PBE run on trigonal ScBe2C2 (P-3m1, trigonal) finished: net magnetic moment = 0.0 μB/atom
r2SCAN+rVV10 run on chalcopyrite magnesium germanium diphosphide finished: formation energy = -0.4 eV/atom
PBE run on cubic Mn2TaSi (Fm-3m, cubic) finished: density = 10.47 g/cm³, energy above competing phases = 69 meV/atom, cohesive energy = 5.51 eV/atom, states at Fermi level = 0.77 per eV per atom
HSE06 run on O3-lithium chromite finished: largest atomic moment = 2.43 μB, magnetisation = 0.00 T, lead of parallel spins over the best other order = -49 meV per magnetic atom; vs experimental value: ordered moment = 2.68 μB (for Cr, neutron diffraction)